[r2SCAN] D024 Pd₃Zr [P6₃/mmc, #194]: formation energy = -0.85 eV per atom; vs measured: formation enthalpy -337.6 kJ/mol, or -0.8747 eV/atom (powder, direct synthesis calorimetry)